With GGA-PBEsol, we obtain for monoclinic Hf4Ga2S (C2/m, monoclinic) an E_form of -0.78 eV per atom. With MACE-MPA-0 (machine-learned potential), we obtain for rhombohedral AcCd2BiO6 (R3, rhombohedral) (40% unlike-species pairs, R3 ordering) an atomic volume of 15.8 Å³ per atom. Calculations on cubic GdAu2Pb (Fm-3m, cubic) with r2SCAN+SOC yield a net spin moment of 1.77 μ_B/atom. Calculations on tetragonal Zn2VSe4 (I-4, tetragonal) (+2.4% biaxial strain in (001), no Poisson relaxation) with HSE yield a net spin moment of 0.14 μ_B/atom. With LAK, we obtain for Sc2VPO8 (I-4m2) (at 3 GPa) a hole conductivity effective mass (directional harmonic mean) of 4.974 mₑ. Calculations on tetragonal Fe4Cd3Ge (P4/mmm, tetragonal) with AM05 yield a net spin moment of 0.93 μ_B/atom. With r²SCAN, we obtain for ZrGaAl2 (I4/mmm) an E_form of -0.53 eV per atom. Calculations on ScMn2Ge4 (I4/mmm) with GGA-PBEsol yield an E_form of -0.15 eV per atom. Calculations on Ta7Ni (I4/mmm) with LDA yield an electronic density of states near the Fermi level (within about 0.2 eV) of 0.707 states/eV per atom. With GGA-PBEsol, we obtain for orthorhombic Si4CSn3 (Pmm2, orthorhombic) (-2% isotropic strain within the (001) plane) an atomic volume of 21.1 Å³ per atom. With MGGAC, we obtain for tetragonal BaPt2P (I41/amd, tetragonal) (+3% isotropic strain within the (110) plane) an electronic density of states near the Fermi level (within about 0.2 eV) of 0.249 states/eV per atom. Calculations on orthorhombic Sr4Ag3Ga (Pmm2, orthorhombic) with GGA-PBEsol yield a theoretical band gap of 0.00 eV. Calculations on Pr2Fe2O3Se2 (I4/mmm) with PBEsol+DMFT yield a highest long-lived on-site d-electron moment in the paramagnetic (PM) phase of 3.745 μB and an instantaneous d-shell moment (maximum over sites) of 3.783 μB. Calculations on hemusite (Cu6SnMoS8) with r2SCAN50 yield a theoretical lowest direct band-gap energy E_dir of 4.370 eV. With PET-OMat-S (machine-learned potential), we obtain for rhombohedral GeBi2Se4 (R-3m, rhombohedral) an elastic modulus C44 of 8.39 GPa, a VRH Poisson's ratio of 0.367, a speed of sound (longitudinal, polycrystalline) of 2.674 km/s, a transverse wave speed c_T in a polycrystalline solid of 1.227 km/s and a Debye temperature Θ_D from the average sound velocity of 138.2 K. Calculations on tetragonal TaAg2Al5 (I4/mmm, tetragonal) with r²SCAN yield a calculated density of 6.785 g/cc, an average nearest-neighbour interatomic distance of 2.711 angstrom, an a of 3.878 angstrom, a c lattice constant of 17.30 angstrom and an avg. NN distance at the Ag site (12 neighbors) of 2.925 angstrom. With GGA-PBEsol, we obtain for CeGa (Cmcm) (-2% biaxial strain in the (001) plane) a net spin moment of 0.45 μ_B/atom. Calculations on chalcopyrite-type ZnSnP2 (-2% isotropic strain within the (001) plane) with HSE yield a theoretical band gap of 1.74 eV. As measured, unstrained ZnSnP2 (I-42d) has a band gap of 1.45 eV (298 K). Calculations on rhombohedral ordered MgMnS1.5Se0.5 (R3m, rhombohedral) with GGA-PBEsol (remark: not the ground state) yield an E_form of -0.85 eV per atom. With r2SCANh, we obtain for hexagonal MgZrTe2 (P63/mmc, hexagonal) a theoretical band gap of 0.70 eV. With HSE, we obtain for tetragonal Ti8Ru3Cu5 (P4mm, tetragonal) a theoretical band gap of 0.00 eV. Calculations on monoclinic IrRuNiSi3 (Pm, monoclinic) with HSE yield a theoretical band gap of 0.00 eV. With r2SCAN+D3(BJ), we obtain for trigonal ordered VS0.8Se1.2 (P3m1, trigonal) (fixed Sn5S4Se6 cell) a net spin moment of 0.38 μ_B/atom. Calculations on tetragonal B5PBi2Sb2 (I-4m2, tetragonal) with SCAN+rVV10 yield a theoretical band gap of 0.00 eV. With GGA-PBEsol, we obtain for CrFe5Pt (R3m) (on the lattice of CrFe5Ni) a net spin moment of 0.25 μ_B/atom. Calculations on rhombohedral PtZr2S3Se3 (R3, rhombohedral) with LDA yield a theoretical band gap of 0.71 eV. With SevenNet-0 (machine-learned potential), we obtain for tetragonal MgTiO3 (I4/m, tetragonal) an incompressibility of 46 GPa. Measurements on MgTiO3 (R-3) find a bulk modulus of 161 GPa (single crystal, high-pressure single-crystal X-ray diffraction). With r²SCAN, we obtain for tetragonal HgTa2O6 (P42/mnm, tetragonal) (+1.5% isotropic strain within the (001) plane) a strain energy of 4.208 meV per atom and an average of the two in-plane principal stresses (tension taken as positive) of 3.749 GPa. With GGA-PBEsol, we obtain for VFeCoPd (Pmmm) (remark: doubtful) a net spin moment of 0.46 μ_B/atom. Calculations on orthorhombic Pt3Ag5 (Cmmm, orthorhombic) with GGA-PBEsol yield a Debye temperature Θ_D from the average sound velocity of 229.2 K. Calculations on CrCo3S4 (P-43m) (+1% biaxial strain in the (001) plane) with r²SCAN yield an atomic volume of 16.6 Å³ per atom. With PET-OMat-S (machine-learned potential), we obtain for orthorhombic Co5Ga3 (Cmmm, orthorhombic) a G_Hill of 61.75 GPa, an isotropic Young's modulus in the Voigt–Reuss–Hill (VRH) scheme of 165.5 GPa, a VRH Poisson's ratio of 0.340, a speed of sound (longitudinal, polycrystalline) of 5.349 km/s, a transverse wave speed c_T in a polycrystalline solid of 2.634 km/s and a Debye temperature Θ_D from the average sound velocity of 387.3 K.